DFT results

1. cubic SnO₂ (space group Fd3̄m): rigid-ion Morse (force field) V/N 29.0 A^3/atom; vs expt.: SnO2 (P42/mnm): volume 11.91 Å³/atom (diffraction)